{"compound": "LuCu4In intermetallic", "space_group": "F-43m", "system": "+2.4% (001) biaxial strain", "method": "GGA-PBEsol", "mean density of states in a window of roughly ±0.2 eV centred on E_F [states/eV per atom]": 0.117, "strain energy per atom [meV per atom]": 9.999, "average in-plane stress (σ_xx + σ_yy)/2 (tensile > 0) [GPa]": 4.376}
{"compound": "TiAg", "space_group": "Pmma", "method": "r2SCAN+SOC", "mean density of states in a window of roughly ±0.2 eV centred on E_F [states/eV per atom]": 0.735, "maximum local spin moment [μ_B]": 0.998, "maximum magnitude of the site-projected orbital moment [μ_B]": 0.011}
{"compound": "In3BN2P2", "space_group": "P-4m2", "method": "GGA-PBEsol", "mean density of states in a window of roughly ±0.2 eV centred on E_F [states/eV per atom]": 0.124}
{"compound": "CaIrRhO6 (calcium iridium rhodium oxide)", "space_group": "P312", "system": "constrained to the BaIrRhO6 lattice", "method": "HSE", "mean density of states in a window of roughly ±0.2 eV centred on E_F [states/eV per atom]": 0.227, "electron spin polarization in an energy window around E_F [%]": -100, "maximum local spin moment [μ_B]": 1.198}
{"compound": "Nb3Ru intermetallic", "space_group": "Immm", "method": "HSE", "mean density of states in a window of roughly ±0.2 eV centred on E_F [states/eV per atom]": 0.463, "mean carrier speed at the Fermi energy [10⁵ m/s]": 6.283}
{"compound": "Ti2MoSi6 (titanium molybdenum silicide)", "space_group": "C222", "method": "LDA", "mean density of states in a window of roughly ±0.2 eV centred on E_F [states/eV per atom]": 0.280}
{"compound": "Rh", "space_group": "P63/mmc", "method": "GGA-PBEsol", "remark": "doubtful", "mean density of states in a window of roughly ±0.2 eV centred on E_F [states/eV per atom]": 1.442}
{"compound": "VGe2 (vanadium germanide)", "space_group": "I4/mmm", "system": "applied [001]–[110] shear of +1.8%", "method": "WC", "mean density of states in a window of roughly ±0.2 eV centred on E_F [states/eV per atom]": 0.436, "mean carrier speed at the Fermi energy [10⁵ m/s]": 4.783}
{"compound": "AuCu2Zn", "space_group": "I-4m2", "method": "BLYP", "mean density of states in a window of roughly ±0.2 eV centred on E_F [states/eV per atom]": 0.285, "mean carrier speed at the Fermi energy [10⁵ m/s]": 11.54}
{"compound": "Ta2Se3 (tantalum selenide)", "space_group": "P21/m", "system": "-3% (010) biaxial strain", "method": "HSE", "mean density of states in a window of roughly ±0.2 eV centred on E_F [states/eV per atom]": 0.241, "strain energy per atom [meV per atom]": 18.75, "average in-plane stress (σ_xx + σ_yy)/2 (tensile > 0) [GPa]": -5.712}
{"compound": "TiVGe", "space_group": "P4/nmm", "method": "optB88-vdW", "mean density of states in a window of roughly ±0.2 eV centred on E_F [states/eV per atom]": 0.568}
{"compound": "GeSiC", "space_group": "Imm2", "system": "-3% [100] uniaxial strain", "method": "GGA-PBEsol", "mean density of states in a window of roughly ±0.2 eV centred on E_F [states/eV per atom]": 0.197, "strain energy per atom [meV per atom]": 2.245, "tension-positive uniaxial stress [GPa]": -2.686}
{"compound": "Hf4InAl intermetallic", "space_group": "P-6m2", "system": "constrained to the Sc4InAl lattice", "method": "rev-vdW-DF2", "mean density of states in a window of roughly ±0.2 eV centred on E_F [states/eV per atom]": 0.992}
{"compound": "LuMo5 intermetallic", "space_group": "P4/mmm", "system": "-0.5% [100] uniaxial strain", "method": "r²SCAN", "mean density of states in a window of roughly ±0.2 eV centred on E_F [states/eV per atom]": 0.727, "strain energy per atom [meV per atom]": 0.425, "tension-positive uniaxial stress [GPa]": -1.508}
{"compound": "Lu2NS", "space_group": "R3m", "system": "constrained to the Sc2NS lattice", "method": "LDA", "mean density of states in a window of roughly ±0.2 eV centred on E_F [states/eV per atom]": 0.357, "mean carrier speed at the Fermi energy [10⁵ m/s]": 4.543}
{"compound": "Zr3MoRh2 intermetallic", "space_group": "P4/mmm", "method": "HSE", "mean density of states in a window of roughly ±0.2 eV centred on E_F [states/eV per atom]": 0.571}
{"compound": "MgPd2Al intermetallic", "space_group": "Fm-3m", "method": "r²SCAN", "mean density of states in a window of roughly ±0.2 eV centred on E_F [states/eV per atom]": 0.357, "mean carrier speed at the Fermi energy [10⁵ m/s]": 9.772, "free-carrier plasma energy averaged over all directions [eV]": 8.218, "ρ_0λ averaged over transport directions [10⁻¹⁶ Ω m²]": 7.749}
{"compound": "Zr4Zn3In intermetallic", "space_group": "P4/mmm", "method": "LDA", "mean density of states in a window of roughly ±0.2 eV centred on E_F [states/eV per atom]": 0.734}
{"compound": "TaAu intermetallic", "space_group": "P21/m", "system": "constrained to the VAu lattice", "method": "AM05", "remark": "doubtful", "mean density of states in a window of roughly ±0.2 eV centred on E_F [states/eV per atom]": 0.704}
{"compound": "CaZr2Ir2 intermetallic", "space_group": "I4/mmm", "system": "+3% (001) biaxial strain", "method": "LDA", "mean density of states in a window of roughly ±0.2 eV centred on E_F [states/eV per atom]": 0.773, "strain energy per atom [meV per atom]": 17.96, "average in-plane stress (σ_xx + σ_yy)/2 (tensile > 0) [GPa]": 4.524}
{"compound": "Ti4CoSi", "space_group": "I422", "method": "WC", "mean density of states in a window of roughly ±0.2 eV centred on E_F [states/eV per atom]": 1.403}
{"compound": "ScAg2Al3", "space_group": "P6/mmm", "system": "on the lattice of ScCu2Al3", "method": "r²SCAN", "mean density of states in a window of roughly ±0.2 eV centred on E_F [states/eV per atom]": 0.251}
{"compound": "Sn3S4Te2", "space_group": "P-3m1", "method": "r2SCAN+rVV10", "mean density of states in a window of roughly ±0.2 eV centred on E_F [states/eV per atom]": 0.246, "G_VRH [GPa]": 13.87, "aggregate Young's modulus Y (VRH) [GPa]": 36.20, "c11 [GPa]": 84.35, "c12 [GPa]": 40.86, "c13 [GPa]": 13.39}
{"compound": "Y2AsO2", "space_group": "I4/mmm", "method": "HSE", "mean density of states in a window of roughly ±0.2 eV centred on E_F [states/eV per atom]": 0.130}
{"compound": "Na2Fe2OSe2", "space_group": "I4/mmm", "method": "LDA", "mean density of states in a window of roughly ±0.2 eV centred on E_F [states/eV per atom]": 0.799, "electron spin polarization in an energy window around E_F [%]": -44.64, "maximum local spin moment [μ_B]": 3.196, "measured": "ordered moment = 3 μB (powder, for Fe, 57Fe Mössbauer hyperfine field extrapolated to 0 K)"}
{"compound": "V2CoC (vanadium cobalt carbide)", "space_group": "R3m", "system": "constrained to the V2IrC lattice", "method": "r²SCAN", "remark": "doubtful", "mean density of states in a window of roughly ±0.2 eV centred on E_F [states/eV per atom]": 0.777, "mean carrier speed at the Fermi energy [10⁵ m/s]": 1.533, "electron spin polarization in an energy window around E_F [%]": 4.54, "maximum local spin moment [μ_B]": 1.724}
{"compound": "SnPb2CGe2", "space_group": "I-4m2", "method": "LDA", "mean density of states in a window of roughly ±0.2 eV centred on E_F [states/eV per atom]": 0.268}
{"compound": "TaCuRhZn intermetallic", "space_group": "I-4m2", "method": "r²SCAN", "mean density of states in a window of roughly ±0.2 eV centred on E_F [states/eV per atom]": 0.947, "mean carrier speed at the Fermi energy [10⁵ m/s]": 1.856, "ħω_p,c [eV]": 2.901, "ρλ product along [001] [10⁻¹⁶ Ω m²]": 15.35}
{"compound": "Ta2Ga intermetallic", "space_group": "I4/mmm", "method": "N12", "mean density of states in a window of roughly ±0.2 eV centred on E_F [states/eV per atom]": 0.819, "mean carrier speed at the Fermi energy [10⁵ m/s]": 3.079}
{"compound": "SnTiGe2Te2", "space_group": "P4mm", "method": "GGA-PBEsol", "mean density of states in a window of roughly ±0.2 eV centred on E_F [states/eV per atom]": 0.435}
{"compound": "HfMoSi2C4", "space_group": "P3m1", "system": "+1% (0001) biaxial strain", "method": "r²SCAN", "remark": "doubtful: the average over energy may be far from the value at the Fermi level itself, and can even change the other way", "mean density of states in a window of roughly ±0.2 eV centred on E_F [states/eV per atom]": 0.322}
{"compound": "CdPdAu6 intermetallic", "space_group": "I4/mmm", "system": "2 GPa", "method": "r2SCAN+SOC", "remark": "doubtful", "mean density of states in a window of roughly ±0.2 eV centred on E_F [states/eV per atom]": 0.295}